Simulation summary

Within DFT (LDA), rhombohedral Li2ClI (space group R-3m) is found to have a density of 3.634 g/cm³, a mean nearest-neighbour (NN) spacing of 2.667 Å, a lattice parameter along the a axis of 3.867 Å and an avg. NN distance at the Li site (6 neighbors) of 2.726 Å. Within PET-MAD-S 1.6 (machine-learned potential), RuB2 (space group Pmmn) (-2.4% uniaxial strain along [100]) is found to have a V/N of 9 Å^3/atom. In the lab, unstrained RuB2 (Pmmn) shows a volume of 8.97 Å³/atom (diffraction).